First-principles data

CdInBr3 (space group #62) by r2SCAN+rVV10 -> formation energy -0.93 eV/atom
SrCa3O4 (space group #221), beryllium interstitial defect by a hydrogen-like model (on r2SCAN's band mass) (remark: a hydrogen-like estimate) -> defect's donor level, below the conduction-band bottom 0.03 eV, defect's deepest level, from the nearer band edge 0.11 eV
Sr(C3HO4N4)2·4H2O (space group #15) by r2SCAN+rVV10 -> bulk modulus 30 GPa
brannerite-type ZnV2O6 by r2SCAN+rVV10 -> shear modulus 51 GPa, Young's modulus 131 GPa
NaSrTa2O6 (space group Cmmm), (310) surface by DFT (r2SCAN) -> surface energy 1.19 J/m2
LaRh3Ga2 (space group P6/mmm) by DFT (r2SCAN) -> magnetic moment 0.00 μB/atom
RbSmO2 (space group #166) by DFT (r2SCAN) -> volume 18.2 Å³/atom [experiment: volume 18.23 Å³/atom (diffraction)]
Al2CTe (space group I-42d) by DFT (r2SCAN) -> density 4.31 g/cm³, energy above competing phases 103 meV/atom, cohesive energy 4.53 eV/atom